First-principles data

## ordered AlAs0.5Sb0.5 [R3m]
DFT (LDA) results
remark: without LO-TO splitting
top zone-centre optical mode: 362 cm-1

## PbFCl-type BaFCl, +0.8% biaxial strain in the (001) plane
DFT-PBE results
remark: without LO-TO splitting
top zone-centre optical mode: 266 cm-1

## LiInPtSn [F-43m]
DFT (r2SCAN) results
remark: without LO-TO splitting
top zone-centre optical mode: 278 cm-1

## ordered Si0.5Ge0.5 [P3m1], +1.6% biaxial strain in the (0001) plane
DFT-PBEsol results
remark: without LO-TO splitting
top zone-centre optical mode: 467 cm-1
experiment: Si0.5Ge0.5 (diamond-type random alloy, Fd-3m): highest zone-centre phonon 490 cm⁻¹ (film, 300 K, Raman scattering)

## diindium selenide [I4/mmm]
PBE+D3(BJ) results
remark: without LO-TO splitting
top zone-centre optical mode: 98 cm-1

## ordered Hg0.5Cd0.5Se0.5Te0.5 [R3m]
PET-MAD-S 1.6+D3(BJ) (machine-learned potential) results
remark: without LO-TO splitting
top zone-centre optical mode: 163 cm-1

## monoclinic aluminum orthoniobate, -4.5% biaxial strain in the (001) plane, other dimensions held
DFT-PBE results
remark: without LO-TO splitting
top zone-centre optical mode: 966 cm-1

## ordered In0.5Ga0.5S0.25Se0.75 [P3m1]
PBE+D3(BJ) results
remark: without LO-TO splitting
top zone-centre optical mode: 287 cm-1

## Mg5Zn2O7 [R-3m]
rigid-ion Morse (force field) results
remark: without LO-TO splitting
top zone-centre optical mode: 718 cm-1

## ordered GeS0.5Se0.5 [R-3m]
optB88-vdW results
remark: without LO-TO splitting
top zone-centre optical mode: 189 cm-1

## BeZnS2 [P3m1], -3% biaxial strain in the (0001) plane
DFT-PBE results
remark: without LO-TO splitting
top zone-centre optical mode: 565 cm-1

## Mg3Cd5O8 [P3m1]
MACE-MPA-0 (machine-learned potential) results
remark: without LO-TO splitting
top zone-centre optical mode: 558 cm-1

## ordered AlP0.4As0.6 [R3m]
GFN1-xTB (tight binding) results
remark: without LO-TO splitting
top zone-centre optical mode: 429 cm-1

## B2AlP2As [P3m1], +2.4% uniaxial strain along [0001], other dimensions held
PET-MAD-S 1.6 (machine-learned potential) results
remark: without LO-TO splitting
top zone-centre optical mode: 713 cm-1

## Ruddlesden-Popper distrontium titanate [I4/mmm], +1.5% biaxial strain in the (100) plane, other dimensions held
DFT (r2SCAN) results
remark: without LO-TO splitting
top zone-centre optical mode: 539 cm-1
experiment: unstrained Sr2TiO4 (I4/mmm): highest zone-centre phonon 578 cm⁻¹ (powder, Raman)

## Sn3S2Se [P-3m1]
DFT-PBEsol results
remark: without LO-TO splitting
top zone-centre optical mode: 225 cm-1